Computed values

ordered Ge0.5Si0.5O2 (space group I4_1md, #109) | DFT (PBE) | static dielectric constant ε0: 14.4
Ge3TiO8 (space group P2/m), on the lattice of Ge3SiO8 | DFT (PBEsol) | static dielectric constant ε0: 23.1
sphalerite (ZnS), -2% equibiaxial strain in (001) | DFT (LDA) | static dielectric constant ε0: 8.6; vs observed: unstrained ZnS (F-43m): static permittivity 8.9 (300 K, oscillator fit to infrared reflectivity)
wurtzite LiCl, -0.8% equibiaxial strain in (0001) | DFT (PBEsol) | static dielectric constant ε0: 4.5; vs observed: unstrained LiCl (rock-salt, Fm-3m): static permittivity 11.3